When TaO2Br [P4/mmm, no. 123] is calculated with HSE06@PBE, the theoretical band gap is 3.01 eV. We ran GW (G0W0 from PBEsol) on CuPt-ordered InAlP2 [R3m] and found that its theoretical band gap is 1.96 eV. Experiment gives In0.5Al0.5P (zincblende random alloy, F-43m) a smallest direct gap of 2.6 eV (film, low-temperature optical absorption). When Sb2As2Se3Te3 [Pm, no. 6] (-1.2% [100] uniaxial strain) is calculated with HSE06@PBE (remark: doubtful: the step to a band edge, which was taken from another method's bands, may not hold here), the theoretical band gap is 0.48 eV. We ran DFT-HSE06 on Ga2AsBi [P-4m2, no. 115] (-1.5% biaxial strain parallel to (110)) and found that its theoretical band gap is 0.21 eV. We ran DFT (LDA) on Cu2Ru [I4/mmm, no. 139] (cell parameters taken from CoCu2) and found that its theoretical band gap is 0.00 eV. We ran HSE06@PBE on ordered In0.5Ga0.5Te [P-6m2, no. 187] and found that its theoretical band gap is 0.75 eV. When Sn4S3Se5 [Cm] (Cm order with 33% unlike pairs) is calculated with HSEsol, the theoretical band gap is 1.17 eV. When InHF2 [P4/mmm] (on the lattice of ScHF2) is calculated with HSEsol, the theoretical band gap is 2.47 eV. When chalcopyrite MgSiN2 [I-42d, no. 122] is calculated with HSE06@PBE, the theoretical band gap is 4.76 eV. When MgSiN2 (Pna21) is measured, the band gap is 5.6 eV (X-ray emission and absorption). We ran DFT-r2SCAN on anatase HfO2 [I41/amd, no. 141] and found that its theoretical band gap is 5.05 eV. Measurements on HfO2 (phase not stated) find a band gap of 5.78 eV. When Ru2SnPb3O9 [P4/mmm, no. 123] is calculated with r²SCAN+rVV10, the theoretical band gap is 0.00 eV. When WNb [Cmme, no. 67] is calculated with DFT-PBE, the theoretical band gap is 0.00 eV. We ran HSE03 on SnSiO4 [P2] (+2% biaxial strain in the (001) plane) and found that its theoretical band gap is 4.29 eV. We ran vdW-DF-C09 on W2MoVS8 [Pmm2] and found that its theoretical band gap is 0.00 eV. When GaAgK2F6 [Fm-3m, no. 225] is calculated with HSE06@PBE, the theoretical band gap is 4.11 eV. We ran HSE06@PBE on WMo3Te8 [Pmm2] and found that its theoretical band gap is 1.12 eV. We ran DFT (LDA) on NbAlTe4 [I222, no. 23] (strained +4.5% in shear between [010] and [001]) and found that its theoretical band gap is 0.38 eV. We ran DFT (LDA) on Pd2SrAs2 [P4/mmm, no. 123] and found that its theoretical band gap is 0.00 eV. Measurements on Pd2SrAs2 (ThCr2Si2 type, collapsed tetragonal, I4/mmm) find a band gap of 0 eV (a metal, no gap). When ordered ZnS0.8Se0.2 [Imm2, no. 44] is calculated with DFT-r2SCAN, the theoretical band gap is 2.39 eV. We ran DFT-HSE06 on CuLiIBr [P3m1, no. 156] and found that its theoretical band gap is 3.29 eV. We ran revTPSS on Na3AsS4 [I-43m, no. 217] (cell parameters taken from Na3SbS4) and found that its theoretical band gap is 1.81 eV. We ran LAK on AlAgSeS [I212121, no. 24] and found that its theoretical band gap is 2.36 eV. We ran HSE06@PBE on ordered WSe0.5Te1.5 [P3m1, no. 156] and found that its theoretical band gap is 1.21 eV. We ran GW (G0W0 from PBE) on ordered AlP0.5Sb0.5 [R3m, no. 160] (8 GPa) and found that its theoretical band gap is 0.87 eV. When TiNaKO3 [C2/c, no. 15] (-3% [010] uniaxial strain) is calculated with DFT-PBEsol, the theoretical band gap is 3.65 eV. We ran HSE03 on TiSnBa2O6 [Pmm2, no. 25] (3 GPa) and found that its theoretical band gap is 3.32 eV. We ran LAK on MoHfCN [Pm, no. 6] and found that its theoretical band gap is 0.00 eV. We ran DFT (LDA) on WP2 [I4/mmm] and found that its theoretical band gap is 0.00 eV. In the lab, WP2 (Cmc21) shows a band gap of 0 eV (a metal, no gap). When ZrPtS4 [P3m1] is calculated with GW (G0W0 from LDA), the theoretical band gap is 1.13 eV. When a two-dimensional (2D) nanosheet of WSSe is calculated with SCAN, the theoretical band gap is 1.78 eV. When NbAsBr [P3m1, no. 156] (cell parameters taken from NbPBr) is calculated with PBE+D3(BJ), the theoretical band gap is 0.00 eV. When AlB6N7 [Fmm2, no. 42] is calculated with PBE+D3(BJ), the theoretical band gap is 3.21 eV.